CuBC$_{4}$N$_{4}$ (copper(I) tetracyanoborate) in P$\bar{4}$3m; r²SCAN+D3(BJ) (remark: without LO-TO splitting); top zone-centre optical mode: 2321 cm⁻¹
HfV$_{5}$Sn$_{2}$ in P$\bar{4}$m2; PBEsol (remark: without LO-TO splitting); top zone-centre optical mode: 293 cm⁻¹
orthorhombic perovskite magnesium titanium trioxide; r²SCAN (remark: without LO-TO splitting); top zone-centre optical mode: 793 cm⁻¹ [lab value: MgTiO3 (R-3): highest zone-centre phonon = 714 cm⁻¹ (powder, 293 K, Raman spectroscopy)]
Ti6GaSi in Pm-3; PBEsol (remark: without LO-TO splitting); top zone-centre optical mode: 325 cm⁻¹
SrMgOTe in P6$_{3}$mc; r²SCAN (remark: without LO-TO splitting); top zone-centre optical mode: 650 cm⁻¹
NbWSbP in Imm2; PET-OMat-S (machine-learned potential) (remark: without LO-TO splitting); top zone-centre optical mode: 348 cm⁻¹
NbAs (niobium monoarsenide) in I4$_{1}$md, (110)-plane biaxial strain: -2%; LDA (remark: without LO-TO splitting); top zone-centre optical mode: 311 cm⁻¹ [lab value: unstrained NbAs (non-centrosymmetric body-centred tetragonal (NbAs type), I41md): highest zone-centre phonon = 268.2 cm⁻¹ (single crystal, 300 K, polarized micro-Raman)]
SrAu$_{2}$Al in R$\bar{3}$m; PET-MAD-S 1.6 (machine-learned potential) (remark: without LO-TO splitting); top zone-centre optical mode: 264 cm⁻¹
ZrRhAg$_{2}$ in I4/mmm; SevenNet-l3i5 (machine-learned potential) (remark: without LO-TO splitting); top zone-centre optical mode: 181 cm⁻¹
InHCl in I4/mmm, under an applied pressure of 4 GPa; HISS (remark: without LO-TO splitting); top zone-centre optical mode: 4404 cm⁻¹
KAg$_{2}$YCl$_{6}$ in R$\bar{3}$; r²SCAN (remark: without LO-TO splitting); top zone-centre optical mode: 254 cm⁻¹
Mn$_{2}$PtSn in F$\bar{4}$3m; PBEsol (remark: not the ground state; without LO-TO splitting); top zone-centre optical mode: 202 cm⁻¹
NaLi$_{2}$AgI$_{4}$ in I$\bar{4}$2m, -1.5% uniaxial strain parallel to [110]; PBEsol (remark: without LO-TO splitting); top zone-centre optical mode: 289 cm⁻¹
Cu$_{2}$ZnSnS$_{2}$Se$_{2}$ in C2; PBEsol (remark: without LO-TO splitting); top zone-centre optical mode: 320 cm⁻¹
ordered In$_{0.75}$Ga$_{0.25}$Sb$_{0.5}$As$_{0.5}$ in P3m1; PET-MAD-S 1.6 (machine-learned potential) (remark: without LO-TO splitting); top zone-centre optical mode: 240 cm⁻¹
Pt$_{9}$Al$_{2}$In in P$\bar{3}$m1; PBEsol (remark: without LO-TO splitting); top zone-centre optical mode: 240 cm⁻¹